First-principles data

Bi1 Lu1 O6 Sr2 (C2/m, no. 12), neutral antisite lutetium on the strontium sublattice, 30-atom cell | r2SCAN+D4 | cell spin magnetic moment 1 Bohr magnetons | highest spin moment of any atom 0.151 Bohr magnetons
TaCl3Br (Immm), Se substituting for Br, 1 in 8 | rVV10 | cell spin magnetic moment 1 Bohr magnetons | highest spin moment of any atom 0.272 Bohr magnetons
InGaAlP3 (Cmc21), (110) surface, 7.7 Å film | HISS | electron affinity (EA) 3.48 eV
geikielite (MgTiO3) (R-3) | r2SCAN | average volume per atom 10.2 Å³ per atom; vs observed: volume = 10.25 Å³/atom (diffraction)